Simulation summary

Task: estimate the r²SCAN+SOC result for BaSrAg2Zn2 (space group P-3m1).
Answer: volume 27.4 Å³ per atom

Task: estimate the DFT-LDA result for strontium titanium aluminum oxide (Sr2TiAlO6) (space group Fm-3m).
Answer: volume 10.9 Å³ per atom

Task: estimate the r2SCAN meta-GGA result for BaSrAl$_{2}$Ga$_{2}$O$_{8}$ (space group P$\bar{3}$) ((0001) plane strained biaxially by +0.5%).
Answer: volume 14.1 Å³ per atom

Task: estimate the PET-MAD-S 1.6+D3(BJ) (machine-learned potential) result for Ga$_{3}$B$_{2}$P$_{5}$ (space group Imm2).
Answer: volume 16.1 Å³ per atom

Task: estimate the r2SCAN meta-GGA result for RuZr (space group R$\bar{3}$m).
Answer: volume 17.3 Å³ per atom
When RuZr (Pm-3m) is measured, the volume is 17.16 Å³/atom (diffraction).

Task: estimate the r2SCAN meta-GGA result for ordered AlP$_{0.5}$Sb$_{0.5}$ (space group R3m) (+1.5% uniaxial strain parallel to [0001]).
Answer: volume 25.0 Å³ per atom

Task: estimate the SevenNet-l3i5 (machine-learned potential) result for Rb$_{2}$PdF$_{5}$ (space group P4/mmm) ((100) plane strained biaxially by +1.2%).
Answer: volume 21.1 Å³ per atom

Task: estimate the PET-MAD-S 1.6 (machine-learned potential) result for BaMgHg$_{2}$Al$_{2}$ (space group P$\bar{3}$m1).
Answer: volume 24.9 Å³ per atom